First-principles data

WAs in P63mc / GGA-PBEsol / D(E) averaged from about 0.2 eV below to about 0.2 eV above E$_F$ 0.965 states/eV per atom / mean Fermi velocity ⟨v$_F$⟩ 3.456 10⁵ m/s
wurtzite CdO in P63mc / SevenNet-l3i5 (machine-learned potential) (remark: without LO-TO splitting) / maximum zone-center phonon frequency (no LO-TO splitting) 421 cm-1 [measured: CdO (rocksalt, Fm-3m): highest zone-centre phonon 262 cm⁻¹ (infrared measurements)]
ordered Ta$_{0.5}$Nb$_{0.5}$Mn$_2$ in F-43m / SevenNet-0 (machine-learned potential) / ΔH$_f$ -0.23 eV/atom
PdPtCo$_2$O$_4$ in C2/m / r2SCAN meta-GGA (remark: doubtful: it includes the strain energy of another functional's geometry) / ΔH$_f$ -1.10 eV/atom